Computed values

crystal  space group  system  method  remark  result  lab value
alpha-Ti  P63/mmc  -  vdW-DF2  -  volume 18.1 Å³/atom  volume 17.64 Å³/atom (diffraction)
CMoV  P3m1  (112̄0) plane strained biaxially by +0.5%  DFT (r2SCAN)  -  volume 11.7 Å³/atom  -
O₃TiY  P3m1  -  DFT (LDA)  -  net moment 0.14 μB/atom  O3TiY (orthorhombic GdFeO3-type perovskite, Pnma): saturation moment per atom 0.16 μB (single crystal, magnetometry)
BiNa₂O₆Sb  R3  (0001) plane strained biaxially by -0.5%  PBE+D3(BJ)  -  theoretical smallest direct gap 1.867 eV  -
ordered Hg₀.₅Zn₀.₅Se  R3m  (112̄0) plane strained biaxially by +1.6%  DFT-PBE  -  strain normal to the (11-20) plane -1.379 %  -
Ag₃W  I4/mmm  -  EAM (force field)  doubtful: it relaxed to a cell whose proportions differ from the given one's by over 8%  shear modulus (Hill average) 38.78 GPa; Young's modulus (Hill average) 105.5 GPa; elastic constant C11 150.4 GPa; elastic constant C12 112.3 GPa; elastic constant C13 112.3 GPa; elastic constant C33 155.9 GPa  -
GeS  Cmcm  -  GW (G0W0 from PBEsol)  -  theoretical band gap 0.94 eV  GeS (phase not stated): band gap 1.65 eV (direct)
fluorite-type cobalt disilicide  -  (110) plane strained biaxially by -0.75%  revPBE  -  theoretical band gap 0.00 eV  -
Hf3TiVN5  Imm2  -1% uniaxial strain along [010]  PET-MAD-S 1.6 (machine-learned potential)  -  energy relative to the unstrained cell 1.913 meV/atom; uniaxial stress, positive in tension -5.616 GPa  -
TaMoS4  P-6m2  -1.2% biaxial strain in the (0001) plane  PBE+D3(BJ)  -  volume 17.7 Å³/atom  -
gallium(III) nitride  P6̄m2  -  MACE-MPA-0 (machine-learned potential)  -  volume 10.1 Å³/atom  GaN (P63mc): volume 11.52 Å³/atom (diffraction)
CuSn4  Ccce  -  PET-MAD-S 1.6 (machine-learned potential)  doubtful: it relaxed to a cell whose proportions differ from the given one's by over 8%; without LO-TO splitting  top optical phonon 158 cm-1  -
C₂Ge₂Si₃Sn  Pmm2  -  DFT-PBEsol  -  longest distance from C to its first shell of neighbours 2.031 Å  -
Sn2SSe3  -  sheet  DFT (r2SCAN)  doubtful  hole mass (harmonic mean over directions) 0.435 m_e  -
CaEuO₆Ti₂  P4/mmm  -  DFT-PBEsol  -  energy of formation -3.26 eV/atom  -
CdZn3Te4  P-4m2  -  PBEsol0  -  theoretical smallest direct gap 2.666 eV  -